DFT results

Cd2Ir (Fm-3m)
functional: LDA
remark: without LO-TO splitting
ω_max(Γ): 158 1/cm

rock-salt GaTe (Fm-3m)
functional: LDA
remark: without LO-TO splitting
ω_max(Γ): 95 1/cm
measured: GaTe (monoclinic layered, C2/m): highest zone-centre phonon = 283 cm⁻¹ (single crystal, 300 K, micro-Raman)

SrRhSn (P4/nmm), +1% uniaxial strain along [110]
functional: GGA-PBEsol
remark: without LO-TO splitting
ω_max(Γ): 192 1/cm

Al2In3P2As3 (R3m), biaxial ε∥ = -1%, (0001) plane
functional: r²SCAN
remark: without LO-TO splitting
ω_max(Γ): 438 1/cm